DFT results

Within r2SCAN+rVV10, hexagonal TaSnS2 in P63/mmc, #194 is found to have an average volume per atom of 21 Å³ per atom. Measurements on it find a volume of 20.49 Å³/atom (diffraction).
Na on Ca's site in Ba3Ca4H12BrCl in P-6 was studied in the study of a defect (r2SCAN, against HSE06's band edges), where its impurity formation energy for a Fermi level at the center of the band gap equals 0.57 eV.
Within r2SCAN meta-GGA, tetragonal PbW12V in I4/mmm, #139 is found to have a D_calc of 17.57 g/cc, an energy relative to the most stable decomposition products of 98 meV/atom, an atomization energy per atom of 7.30 eV/atom and a density of states at the Fermi level of 0.48 per eV per atom.
rhombohedral NiCaO2 in R-3m, #166 was studied in r2SCAN+U, where its D_calc equals 4.88 g/cc and its energy relative to the most stable decomposition products equals 57 meV/atom.
The (01-18) surface of Y3N2H3 in R-3m was studied in r2SCAN meta-GGA, where its E_surf equals 1.1 J m-2.
hexagonal Pd3CsS4 in P6/mmm, #191 was studied in r2SCAN meta-GGA (remark: the magnetic order is undecided), where its maximum on-site magnetic moment equals 0.17 Bohr magnetons, its magnetization equals 0.05 T, its Fermi-level spin polarization magnitude equals 92 % and its energy gain of the FM state over the most stable alternative spin configuration equals 2 meV per magnetic atom.
LiV2Mo2O8(AsO4) in P21/c was studied in r2SCAN+rVV10, where its D_calc equals 3.74 g/cc, its energy relative to the most stable decomposition products equals 60 meV/atom and its atomization energy per atom equals 5.54 eV/atom.
cubic BeZn7Se8 in F-43m, #216 was studied in r2SCAN+rVV10, where its D_calc equals 5.24 g/cc, its energy relative to the most stable decomposition products equals 13 meV/atom and its atomization energy per atom equals 3.15 eV/atom.
Within RPBE, the (100) surface plane of orthorhombic Au5Os4Re5Hf12 in Cmmm, #65 (remark: on (100), next to Au) is found to have a DFT-RPBE H2O dissociation barrier starting from the gas-phase molecule of 1.43 eV, a RPBE energy of the H2O dissociation transition state relative to the gas-phase molecule and clean surface of 1.43 eV and a final-state energy EFS for H2O dissociation (adjacent fragments, RPBE) of 1.05 eV.
Within r2SCAN meta-GGA, the (001) surface plane of triclinic titanium dioxide in P-1, #2 is found to have an E_surf of 0.7 J m-2. In the lab, TiO2 (rutile, P42/mnm) shows a mean surface energy of 2.2 J/m² (anhydrous surface).
Within r2SCAN meta-GGA, orthorhombic Mg14ScY in Amm2, #38 is found to have an E_f of 0.0 eV/atom.
MgTiO2 in P63/mmc was studied in r2SCAN meta-GGA, where its net magnetization equals 0.0 μB/atom.
Within r2SCAN meta-GGA, tetragonal Al3Mn2 in I4/mmm, #139 is found to have a net magnetization of 0.0 μB/atom.
Within HSE06 hybrid DFT, monoclinic Sn3ZrO8 in P2/m, #10 is found to have a theoretical E_gap of 3.4 eV.
Within HSE06 hybrid DFT, Ca9As2Se6 in Cmcm is found to have a theoretical Eg (direct) of 2.09 eV and a theoretical band gap in the presence of spin-orbit coupling of 1.98 eV.
Within r2SCAN meta-GGA, the (01-18) surface of PtGaSi in R-3m is found to have an electron work function of 4.8 eV.
Within r2SCAN meta-GGA, the (20-1) surface of Sc3ZrO6 in P21/m is found to have an E_surf of 1.4 J m-2.
The (110) surface plane of orthorhombic Ga6MoSc in Cmmm, #65 was studied in RPBE, where its energy of adsorption of CO (GGA-RPBE) equals -1.76 eV.
Within r2SCAN meta-GGA, LaCo2Al9 in P6/mmm is found to have a D_calc of 4.06 g/cc, an energy relative to the most stable decomposition products of -13 meV/atom, an atomization energy per atom of 4.23 eV/atom and a density of states at the Fermi level of 0.30 per eV per atom.
mullite-type Ga4Bi2O9 was studied in r2SCANh, where its average volume per atom equals 13 Å³ per atom. In experiments on it, the volume is 11.97 Å³/atom (293 K, diffraction).
Within r2SCAN meta-GGA, rhombohedral Zr5Hf3N8 in R-3m, #166 is found to have a net magnetization of 0.0 μB/atom.
BiTi6S13Cl in R3 was studied in HSE06+D3, where its E_f equals -1.3 eV/atom.
Within r2SCAN+rVV10, Si2Se3S in Cm is found to have a D_calc of 3.31 g/cc, an energy relative to the most stable decomposition products of 17 meV/atom and an atomization energy per atom of 4.01 eV/atom.
Ba6Mg11F34 in P-1 was studied in r2SCAN meta-GGA, where its D_calc equals 4.30 g/cc, its energy relative to the most stable decomposition products equals 2 meV/atom and its atomization energy per atom equals 5.16 eV/atom.
Within r2SCAN meta-GGA, monoclinic TaHfLuN4 in P21/c, #14 is found to have a modulus of elasticity in shear of 123 GPa and a Young's modulus E of 301 GPa.
The (11-23) surface plane of hexagonal Hf7N in P63/mmc, #194 was studied in r2SCAN meta-GGA, where its E_surf equals 2.1 J m-2.
Within r2SCAN meta-GGA, orthorhombic Ni9Co in Cmcm, #63 is found to have a net magnetization of 0.8 μB/atom. Experimentally, Co0.1Ni0.9 (alloy, fcc, Fm-3m) has a saturation moment per atom of 0.712 μB (298 K).
tetragonal CdHf in P4/mmm, #123 was studied in r2SCAN meta-GGA, where its modulus of elasticity in shear equals 39 GPa and its Young's modulus E equals 101 GPa.
Ni6In4SnBi3 in R3m was studied in r2SCAN meta-GGA, where its net magnetization equals 0.0 μB/atom.
orthorhombic Al2BeSiO6 in Pnma, #62 was studied in r2SCAN meta-GGA, where its ε_elec from r2SCAN equals 3.09.
Within r2SCAN meta-GGA, BaY2Zr6N9 in C2/m is found to have a net magnetization of 0.0 μB/atom.
Within r2SCAN meta-GGA, VMo2S4 in C2/m is found to have a bulk elastic modulus of 98 GPa.